Simulation summary

compound & symmetry & case & method & remark & phonon resistivity ρ$_{ph}$ perpendicular to c at T = 300 K [μΩ cm] & ρ$_{c}$ (phonon-limited, 300 K) [μΩ cm] & electron-phonon mass enhancement parameter λ & mean free path of electrons at 300 K [nm] & observed \\
\hline
C14 Be2W & P63/mmc & - & PBEsol & - & 39.27 & 25.37 & 0.532 & 5.977 & electron–phonon coupling constant 0.44 (polycrystal, by McMillan's formula, McMillan formula with Tc = 1.05 K) \\
AlB$_{2}$ & P6/mmm & - & r²SCAN & - & 4.214 & 3.533 & 0.476 & 27.21 & - \\
Ti2S & P63/mmc & on the lattice of Zr2S & r²SCAN & doubtful & 151.9 & 118.8 & 0.432 & 2.171 & unstrained Ti2S (Pnnm): resistivity 300 μΩ cm (293 K) \\
GaNi$_{6}$Ta & P4/mmm & - & PBEsol & - & 15.38 & 19.56 & 0.071 & 27.85 & - \\